vdW-DF3-opt2 run on tetragonal Hf2FePtSb2 (hafnium iron platinum antimonide) in I-42d, no. 122 finished: volume per atom = 19.9 Å^3/atom
PET-OMat-S (machine-learned potential) run on orthorhombic BaInP (barium indium phosphide) in Pnma, no. 62, Sb_P center, 1 in 8 finished: substitutional energy = 0.32 eV
DFT-PBEsol run on trigonal GaAl3As4 (gallium aluminum arsenide) in P3m1, no. 156, Va_Al[0] center (site 1 of 6), 64-atom cell finished: max. atomic spin moment ms = 0.213 μ_B
DFT-r2SCAN run on monoclinic AgPdZnSi2 (silver palladium zinc silicide) in C2, no. 5 (remark: doubtful) finished: enthalpy of mixing ΔH_mix from the C2/m end members Pd2ZnSi2 and Ag2ZnSi2 = 6.628 meV atom⁻¹
DFT-PBEsol run on rhombohedral MoBiF6 (molybdenum bismuth fluoride) in R-3, no. 148, (10-10) face, 4.9 Å film finished: surface energy = 0.23 J/m^2
DFT-HSE06 run on tetragonal HgZnS2 (mercury zinc sulfide) in P-4m2, no. 115, In_Hg center, 1 in 8 (remark: doubtful: it includes the strain energy of another functional's geometry) finished: substitutional energy = 0.18 eV
DFT-HSE06 run on eulytite (bismuth orthosilicate), Re_Si center, 1 in 6 (remark: doubtful) finished: calculated width of the largest electronic gap close to EF = 2.079 eV; vs experiment: undoped Bi4Si3O12 (I-43d): optical gap 4.35 eV (single crystal, transmission cut-off wavelength)
PET-OMat-S (machine-learned potential) run on tetragonal MgZnS2 (magnesium zinc sulfide) in I-42d, no. 122, Va_S[0] center, 32-atom cell, from the pure elements finished: defect formation energy = 3.85 eV
EAM (force field) run on PtAuAg2 in R-3m finished: Hill shear modulus = 41.77 GPa, VRH Young's modulus = 115.0 GPa, C11 = 260.2 GPa, C12 = 148.8 GPa, C13 = 107.5 GPa, C33 = 189.8 GPa
DFT-r2SCAN run on trigonal intermetallic Zr6FeBi2 in P31m, no. 157, Va_Zr[0] center (14-fold site), 27-atom cell (remark: doubtful: a label or description may not fit the structure that was computed) finished: mean radial shift ⟨Δr⟩ of the defect's first neighbours (negative if inward) = -0.151 Å
DFT-PBEsol run on orthorhombic intermetallic FeCo3Pd3 in Imm2, no. 44 (remark: without LO-TO splitting) finished: top zone-centre optical mode = 266 1/cm
DFT-PBEsol run on η-manganese(II) nitride, Pt_Mn center (5-fold site), 1 in 24 finished: DOS within ~0.4 eV of EF = 0.684 states/eV per atom, spin polarization near the Fermi level = -13.79 %, net spin magnetization integrated over the cell = 1.656 μ_B, max. atomic spin moment ms = 2.591 μ_B
DFT-r2SCAN run on monoclinic MgSn4Se5 (magnesium tin selenide) in C2/m, no. 12 finished: ΔEf = -0.59 eV atom⁻¹
DFT-HSE06 run on tetragonal Ca2Sn2AsP in P4mm, no. 99, (110) face, 11.8 Å film (remark: doubtful: it includes the strain energy of another functional's geometry) finished: surface energy = 0.44 J/m^2
DFT-r2SCAN run on B2PSb in R3m, (11-20) surface, 8.6 Å film finished: electron affinity χ = 4.71 eV
DFT-PBEsol run on orthorhombic CaMgFe6O10 (calcium magnesium iron oxide) in Amm2, no. 38 (remark: doubtful: the cell and its end members may not have kept one structure) finished: enthalpy of mixing ΔH_mix from the Cmcm end members CaFe3O5 and MgFe3O5 = 5.506 meV atom⁻¹